| Crystal | Symmetry | Case | Functional | Remark | Result | measured |
|---|---|---|---|---|---|---|
| Sc2Ta2GaAs | F222 | - | PBE | doubtful | density of states N(E) averaged over approximately EF ± 0.2 eV 0.379 states/eV per atom | - |
| tetragonal HfSiO4 (hafnium(IV) silicate) | I-4m2 | - | LDA | - | calculated lowest direct bandgap 4.012 eV | - |
| cubic LaAlO3 | Pm-3m | +1% uniaxial strain along [110] | PET-OMAD-S (machine-learned potential) | - | lowest optical phonon frequency at Γ (imaginary shown as negative) 63.85 cm^-1 | - |
| K2NiF4-type Sr2ZrO4 | - | under uniaxial strain of -0.5% in the [110] direction | PBEsol | - | strain energy 0.207 meV atom⁻¹; uniaxial stress (+ tensile, − compressive) -0.775 GPa | - |
| tetragonal ordered Zr0.25Ti0.75O2 | P-4m2 | under uniaxial strain of +0.75% in the [110] direction | rigid-ion Morse (force field) | - | volume per atom 12.2 Å³ per atom | - |
| Y2CoGa8 | P4/mmm | - | PBEsol | - | density of states N(E) averaged over approximately EF ± 0.4 eV 0.364 states/eV per atom | - |
| tetragonal SnSb (tin antimonide) | P4/mmm | under uniaxial strain of -0.75% in the [110] direction | r2SCAN | - | volume per atom 28.9 Å³ per atom | unstrained SnSb (Fm-3m): volume 28.79 Å³/atom (diffraction) |
| orthorhombic Ta2S5 | Pbam | - | SevenNet-l3i5+D3(BJ) (machine-learned potential) | - | volume per atom 23.0 Å³ per atom | - |
| tetragonal MgZrO3 (magnesium zirconium trioxide) | P4mm | - | PBE+D3(BJ) | - | E_f -2.81 eV/atom | - |
| orthorhombic Bi2TaSbO8 | Immm | - | r2SCAN | - | calculated VBM–CBM gap 0.68 eV | - |
| Fe2CoNi2 | I4mm | - | MACE-MPA-0 (machine-learned potential) | - | K0 167 GPa | - |
| marcasite-type ruthenium diantimonide | Pnnm | -2.4% equibiaxial strain in (001) | vdW-DF-C09 | - | volume per atom 20.9 Å³ per atom | unstrained RuSb2 (Pnnm): volume 21.05 Å³/atom (diffraction) |
| WSSe | - | atomically thin sheet | HSE06@PBE | doubtful | ionisation energy 5.99 eV | - |
| orthorhombic Sr3VP3 | Cmce | - | PBE | - | volume per atom 26.7 Å³ per atom | - |
| monoclinic Ag2CuSn | C2/m | at a pressure of 0.5 GPa | PBEsol | - | density 9.590 g/cm^3; nearest-neighbor distance averaged over all atoms 2.746 Å; average distance from the Ag site to its 3 nearest neighbors 2.666 Å | - |
| orthorhombic Lu2CoO4 | Pnma | - | PBE+U | - | magnetic moment per atom 0.00 μB/atom | - |